Within DFT-r2SCAN, La2Al2TeSe3 (space group Pm) is found to have a ρ of 5.555 g/cc, an average nearest-neighbor distance of 2.680 Å, a unit-cell edge length a of 6.061 Å, a cell length b of 4.193 Å, a unit-cell edge length c of 8.190 Å and a ∠(a, c) of the conventional cell of 90.26 degrees. the tantalum aluminum gallium boride Ta4AlGa3B4 (space group Cm) was studied in DFT-r2SCAN, where its ρ equals 11.12 g/cc, its average nearest-neighbor distance equals 2.222 Å, its unit-cell edge length a equals 6.717 Å, its cell length b equals 6.159 Å, its unit-cell edge length c equals 7.429 Å and its ∠(a, c) of the conventional cell equals 103.0 degrees. Within DFT-r2SCAN, the barium strontium tungsten oxide BaSr2WO6 (space group C2/m) is found to have a ρ of 6.185 g/cc, an average nearest-neighbor distance of 2.107 Å, a unit-cell edge length a of 10.23 Å, a cell length b of 5.970 Å, a unit-cell edge length c of 6.102 Å and a ∠(a, c) of the conventional cell of 121.4 degrees. Zn2SnSiSbAs3 (space group P1) was studied in DFT-r2SCAN, where its ρ equals 5.228 g/cc, its average nearest-neighbor distance equals 2.455 Å, its unit-cell edge length a equals 5.844 Å, its cell length b equals 5.855 Å, its unit-cell edge length c equals 7.093 Å and its Sb-site bond length averaged over the 4 nearest neighbours equals 2.642 Å. Within DFT-r2SCAN, InGa3AsSb3 (space group P3m1) is found to have a ρ of 5.496 g/cc, an average nearest-neighbor distance of 2.612 Å, a unit-cell edge length a of 4.317 Å, a unit-cell edge length c of 14.30 Å and an As-site bond length averaged over the 4 nearest neighbours of 2.567 Å. the indium aluminum selenide InAlSe2 (space group I4/mcm) was studied in DFT-r2SCAN, where its ρ equals 4.837 g/cc, its average nearest-neighbor distance equals 2.550 Å, its unit-cell edge length a equals 8.254 Å, its unit-cell edge length c equals 6.042 Å and its mean Al–neighbor distance (4 nearest neighbors) equals 2.392 Å. the indium nitride In3N2 (space group R-3m) was studied in r2SCAN+D3(BJ), where its ρ equals 8.204 g/cc, its average nearest-neighbor distance equals 2.354 Å, its unit-cell edge length a equals 3.359 Å, its unit-cell edge length c equals 23.15 Å and its average distance from the In site to its first coordination shell equals 2.354 Å. Within DFT-r2SCAN, intermetallic Nb2RuMo (space group Pmmm) is found to have a ρ of 9.826 g/cc, an average nearest-neighbor distance of 2.724 Å, a unit-cell edge length a of 3.182 Å, a cell length b of 4.422 Å, a unit-cell edge length c of 4.598 Å and a Ru-site bond length averaged over the 8 nearest neighbours of 2.760 Å. Na3TaS2Se2 (space group Fmm2) was studied in DFT-r2SCAN, where its ρ equals 3.964 g/cc, its average nearest-neighbor distance equals 2.548 Å, its unit-cell edge length a equals 9.494 Å, its cell length b equals 10.99 Å, its unit-cell edge length c equals 7.576 Å and its Na-site bond length averaged over the 6 nearest neighbours equals 3.085 Å. intermetallic ZrTa2Nb2 (space group C2/m) was studied in DFT-r2SCAN, where its ρ equals 11.22 g/cc, its average nearest-neighbor distance equals 2.831 Å, its unit-cell edge length a equals 13.95 Å, its cell length b equals 4.687 Å, its unit-cell edge length c equals 2.919 Å and its ∠(a, c) of the conventional cell equals 97.66 degrees. MgAuPdZn (space group F-43m) was studied in DFT-r2SCAN, where its ρ equals 10.51 g/cc, its average nearest-neighbor distance equals 2.722 Å, its unit-cell edge length a equals 6.287 Å and its Au-site bond length averaged over the 8 nearest neighbours equals 2.722 Å. Within DFT-r2SCAN, intermetallic Ta2PtAg3 (space group R-3m) is found to have a ρ of 14.21 g/cc, an average nearest-neighbor distance of 2.751 Å, a unit-cell edge length a of 5.184 Å, a unit-cell edge length c of 13.26 Å and an Ag-site bond length averaged over the 6 nearest neighbours of 2.618 Å. LuOI (space group P4/nmm) was studied in r2SCAN+D3(BJ), where its ρ equals 7.764 g/cc, its average nearest-neighbor distance equals 2.573 Å, its unit-cell edge length a equals 3.855 Å, its unit-cell edge length c equals 9.147 Å and its Lu-site bond length averaged over the 4 nearest neighbours equals 2.205 Å. Experimentally, it has a = 3.858, c = 9.189 Å. Zr2SnAsTe2 (space group P-4m2) was studied in r2SCAN+D3(BJ), where its ρ equals 7.576 g/cc, its average nearest-neighbor distance equals 2.943 Å, its unit-cell edge length a equals 4.012 Å, its unit-cell edge length c equals 8.597 Å and its Sn-site bond length averaged over the 8 nearest neighbours equals 2.901 Å. Within r2SCAN+D3(BJ), InSb3SSe5 (space group Cm) is found to have a ρ of 5.699 g/cc, an average nearest-neighbor distance of 2.708 Å, a unit-cell edge length a of 19.21 Å, a cell length b of 3.969 Å, a unit-cell edge length c of 6.978 Å and a ∠(a, c) of the conventional cell of 96.59 degrees. the cesium tantalum oxide CsTaO3 (space group Cmmm) was studied in DFT-HSE06, where its ρ equals 8.130 g/cc, its average nearest-neighbor distance equals 2.180 Å, its unit-cell edge length a equals 6.168 Å, its cell length b equals 12.01 Å, its unit-cell edge length c equals 3.991 Å and its Cs-site bond length averaged over the 12 nearest neighbours equals 3.023 Å.